* Ca4PAsI2 in P2/m: HSE computed energy gap 2.3 eV
* MgCdZnTe₂Se in C2: GGA-PBEsol computed energy gap 1.2 eV
* PbSe2 in I4/mcm, -1.5% uniaxial strain along [100]: LAK computed energy gap 0.5 eV
* W₂Nb in Cmcm, (100)-plane biaxial strain: +2.4%, cell clamped out of plane: HISS+SOC computed energy gap 0.0 eV
* Cd2Zn2S3Se in P3m1: HSE computed energy gap 1.8 eV
* Y10PN in P2/m, +3% biaxial strain in the (001) plane, other dimensions held: HISS computed energy gap 0.0 eV
* PdSn in P6₃/mmc: WC computed energy gap 0.0 eV; vs lab value: PdSn (B31, Pnma): band gap = 0 eV (a metal, no gap)
* Cu₃TaS₂Te₂ in Cmm2, uniaxial strain ε = +1.5% along [010]: HISS+SOC computed energy gap 2.0 eV
* kesterite Cu₂ZnGeS₄: OFR2 computed energy gap 0.7 eV; vs lab value: band gap = 2.25 eV (single crystal, spectroscopic ellipsometry at room temperature)
* VNbMoP3 in R3: TM computed energy gap 0.0 eV
* ScZr2MgN in P4/mmm: HISS computed energy gap 0.0 eV
* BaSrCu₂S₂F₂ in P4mm: optB86b-vdW computed energy gap 1.7 eV
* Ge₃TiO₈ in P2/m: GGA-PBEsol computed energy gap 1.3 eV
* NaLi₂Sb in Amm2: GGA-PBEsol computed energy gap 0.4 eV
* LiSc₂NbO₆ in R3, under biaxial strain of +1.5% in the (0001) plane: optB88-vdW computed energy gap 3.8 eV
* ordered AlAs₀.₂Sb₀.₈ in R3m, under biaxial strain of -1.6% in the (0001) plane: HSE03 computed energy gap 1.0 eV
* CsKNa2Te2 in P4mm, +1.2% biaxial strain in the (110) plane: HSE computed energy gap 2.6 eV
* Hg₂ZnSe₃ in P3m1, at 2 GPa: HSE computed energy gap 0.4 eV
* zinc-blende CdTe in F-43m, +2% uniaxial strain along [001]: RS-DDH computed energy gap 1.2 eV; vs lab value: unstrained CdTe (zinc blende, F-43m): band gap = 1.5 eV
* BeCd₃S₂Se₂ in R3m: DSH computed energy gap 2.4 eV
* RbH₂I in Pmmn, at the lattice parameters of CsH₂I: PBEsol0 computed energy gap 5.9 eV
* V5Al in P4/mmm: LAK computed energy gap 0.0 eV
* SrPb₂O₂I₂ in C2/m, under biaxial strain of +2% in the (001) plane: GLLB-SC computed energy gap 4.3 eV
* ZrRu₃O₈ in Immm, at the lattice parameters of TiRu₃O₈: vdW-DF computed energy gap 0.0 eV